Calculated properties

compound	symmetry	theory	remark	result	expt.
Cr2InAs3	Pmn21	r²SCAN+rVV10	-	largest site-resolved magnetic moment 3.09 μ_B; net magnetization 0.00 T; abs((N_↑ − N_↓)/(N_↑ + N_↓)) at E_F 0.00 %; magnetic energy difference ΔE = E_other − E_FM (lowest-energy other order) -77 meV per magnetic atom	-
OsTlO3	R-3, no. 148	r²SCAN+rVV10	-	largest site-resolved magnetic moment 1.13 μ_B; net magnetization 0.00 T; magnetic energy difference ΔE = E_other − E_FM (lowest-energy other order) -280 meV per magnetic atom	-
Ru3CrSi2	P-3m1, no. 164	r²SCAN	-	largest site-resolved magnetic moment 2.35 μ_B; net magnetization 0.00 T; magnetic energy difference ΔE = E_other − E_FM (lowest-energy other order) -72 meV per magnetic atom	-
V2LaRaO6	P4/nmm, no. 129	r²SCAN+U	-	largest site-resolved magnetic moment 1.40 μ_B; net magnetization 0.00 T; magnetic energy difference ΔE = E_other − E_FM (lowest-energy other order) -7 meV per magnetic atom	-
CoFe4Nb2Zr	R3m, no. 160	r²SCAN	-	largest site-resolved magnetic moment 2.60 μ_B; net magnetization 0.98 T; abs((N_↑ − N_↓)/(N_↑ + N_↓)) at E_F 19 %; magnetic energy difference ΔE = E_other − E_FM (lowest-energy other order) 18 meV per magnetic atom	-
GdNbSiN4	Pnma	r²SCAN	the magnetic order is undecided	largest site-resolved magnetic moment 6.86 μ_B; net magnetization 0.00 T; magnetic energy difference ΔE = E_other − E_FM (lowest-energy other order) -1 meV per magnetic atom	-
VTi2CN2	I4/mmm, no. 139	r²SCAN	-	largest site-resolved magnetic moment 0.67 μ_B; net magnetization 0.00 T; abs((N_↑ − N_↓)/(N_↑ + N_↓)) at E_F 0.00 %; magnetic energy difference ΔE = E_other − E_FM (lowest-energy other order) -26 meV per magnetic atom	-
GdO	P4/mmm	r²SCAN	the magnetic order is undecided	largest site-resolved magnetic moment 8.03 μ_B; net magnetization 1.11 T; abs((N_↑ − N_↓)/(N_↑ + N_↓)) at E_F 19 %; magnetic energy difference ΔE = E_other − E_FM (lowest-energy other order) -2.8 meV per magnetic atom	-
Bi2PdMn2	Cm, no. 8	r²SCAN+rVV10	-	largest site-resolved magnetic moment 4.27 μ_B; net magnetization 0.39 T; abs((N_↑ − N_↓)/(N_↑ + N_↓)) at E_F 9 %; magnetic energy difference ΔE = E_other − E_FM (lowest-energy other order) -12 meV per magnetic atom	-
Fe3VScLu	P213, no. 198	r²SCAN	-	largest site-resolved magnetic moment 2.61 μ_B; net magnetization 0.36 T; abs((N_↑ − N_↓)/(N_↑ + N_↓)) at E_F 14 %	-
fresnoite-type V3K2O8	-	HSE06	-	largest site-resolved magnetic moment 0.67 μ_B; net magnetization 0.05 T; magnetic energy difference ΔE = E_other − E_FM (lowest-energy other order) 0.0 meV per magnetic atom	ordered moment 0.72 μB (single crystal, for V, 1.6 K, single-crystal neutron diffraction)
TiMnTe2	Pmmn, no. 59	r²SCAN+rVV10	-	largest site-resolved magnetic moment 4.33 μ_B; net magnetization 0.00 T; abs((N_↑ − N_↓)/(N_↑ + N_↓)) at E_F 0.00 %; magnetic energy difference ΔE = E_other − E_FM (lowest-energy other order) -98 meV per magnetic atom	-
CaFeRuO4	Pnma	r²SCAN+U	-	largest site-resolved magnetic moment 3.94 μ_B; net magnetization 0.00 T; magnetic energy difference ΔE = E_other − E_FM (lowest-energy other order) -9 meV per magnetic atom	-
MnHf4Sb2	I4/mcm, no. 140	r²SCAN	-	largest site-resolved magnetic moment 2.12 μ_B; net magnetization 0.00 T; abs((N_↑ − N_↓)/(N_↑ + N_↓)) at E_F 0.00 %; magnetic energy difference ΔE = E_other − E_FM (lowest-energy other order) -9 meV per magnetic atom	-
CoLa2Sb3	P4mm, no. 99	r²SCAN+rVV10	the magnetic order is undecided	largest site-resolved magnetic moment 1.46 μ_B; net magnetization 0.10 T; abs((N_↑ − N_↓)/(N_↑ + N_↓)) at E_F 22 %; magnetic energy difference ΔE = E_other − E_FM (lowest-energy other order) 0.0 meV per magnetic atom	-
CrV3Zr4As4	Pm, no. 6	r²SCAN	-	largest site-resolved magnetic moment 2.79 μ_B; net magnetization 0.05 T; abs((N_↑ − N_↓)/(N_↑ + N_↓)) at E_F 28 %	-
TiFeAsSe2	Pm, no. 6	r²SCAN+rVV10	-	largest site-resolved magnetic moment 2.49 μ_B; net magnetization 0.00 T; abs((N_↑ − N_↓)/(N_↑ + N_↓)) at E_F 0.00 %; magnetic energy difference ΔE = E_other − E_FM (lowest-energy other order) -40 meV per magnetic atom	-
Ga5Fe12V6Ge	Pmmm, no. 47	r²SCAN	-	largest site-resolved magnetic moment 2.16 μ_B; net magnetization 0.00 T; abs((N_↑ − N_↓)/(N_↑ + N_↓)) at E_F 0.00 %	-
CuTi2S4	Pm	r²SCAN	the magnetic order is undecided	largest site-resolved magnetic moment 0.40 μ_B; net magnetization 0.09 T; abs((N_↑ − N_↓)/(N_↑ + N_↓)) at E_F 84 %; magnetic energy difference ΔE = E_other − E_FM (lowest-energy other order) -0.1 meV per magnetic atom	-
Co2Bi4O9	P1, no. 1	r²SCAN	-	largest site-resolved magnetic moment 2.65 μ_B; net magnetization 0.00 T; magnetic energy difference ΔE = E_other − E_FM (lowest-energy other order) -263 meV per magnetic atom	-
CrVF7	P-1	r²SCAN+U+rVV10	-	largest site-resolved magnetic moment 2.38 μ_B; net magnetization 0.00 T; magnetic energy difference ΔE = E_other − E_FM (lowest-energy other order) -8 meV per magnetic atom	-
YMoSe3	C2/m	r²SCAN	-	largest site-resolved magnetic moment 0.92 μ_B; net magnetization 0.00 T; magnetic energy difference ΔE = E_other − E_FM (lowest-energy other order) -138 meV per magnetic atom	-
CrAlSc3N5	Cm, no. 8	r²SCAN	-	largest site-resolved magnetic moment 2.77 μ_B; net magnetization 0.00 T; abs((N_↑ − N_↓)/(N_↑ + N_↓)) at E_F 12 %; magnetic energy difference ΔE = E_other − E_FM (lowest-energy other order) -55 meV per magnetic atom	-
Y3Ni6N	C2/m	r²SCAN	the magnetic order is undecided	largest site-resolved magnetic moment 0.46 μ_B; net magnetization 0.11 T; abs((N_↑ − N_↓)/(N_↑ + N_↓)) at E_F 32 %; magnetic energy difference ΔE = E_other − E_FM (lowest-energy other order) 0.0 meV per magnetic atom	-
Mn4CsAsS3	Cmcm, no. 63	HSE06	-	largest site-resolved magnetic moment 4.20 μ_B; magnetic energy difference ΔE = E_other − E_FM (lowest-energy other order) -309 meV per magnetic atom	-
V3KTe3	P-1, no. 2	r²SCAN+rVV10	-	largest site-resolved magnetic moment 1.75 μ_B; net magnetization 0.00 T; magnetic energy difference ΔE = E_other − E_FM (lowest-energy other order) -194 meV per magnetic atom	-
VInO3	P4mm, no. 99	r²SCAN+U	-	largest site-resolved magnetic moment 0.78 μ_B; net magnetization 0.00 T; abs((N_↑ − N_↓)/(N_↑ + N_↓)) at E_F 0.00 %; magnetic energy difference ΔE = E_other − E_FM (lowest-energy other order) -45 meV per magnetic atom	-
InTa2N2	P3m1	r²SCAN	-	largest site-resolved magnetic moment 0.12 μ_B; net magnetization 0.09 T; abs((N_↑ − N_↓)/(N_↑ + N_↓)) at E_F 67 %	-
TcO3	Pnma	HSE06	-	largest site-resolved magnetic moment 0.33 μ_B; net magnetization 0.00 T	-
CoSr2O3Cl	Cmme, no. 67	r²SCAN+U+rVV10	-	largest site-resolved magnetic moment 2.84 μ_B; net magnetization 0.00 T; magnetic energy difference ΔE = E_other − E_FM (lowest-energy other order) -163 meV per magnetic atom	CoSr2O3Cl (P4/nmm): ordered moment 2.82 μB (for Co, at 3 K, by neutron diffraction, on a powder)
Hg3Pd4Ni	P4/mmm, no. 123	r²SCAN	the magnetic order is undecided	largest site-resolved magnetic moment 1.12 μ_B; net magnetization 0.00 T; abs((N_↑ − N_↓)/(N_↑ + N_↓)) at E_F 0.00 %; magnetic energy difference ΔE = E_other − E_FM (lowest-energy other order) -2.1 meV per magnetic atom	-
MnCoSe3	Pmn21, no. 31	r²SCAN+rVV10	the magnetic order is undecided	largest site-resolved magnetic moment 4.07 μ_B; net magnetization 0.12 T; abs((N_↑ − N_↓)/(N_↑ + N_↓)) at E_F 95 %; magnetic energy difference ΔE = E_other − E_FM (lowest-energy other order) -74 meV per magnetic atom	-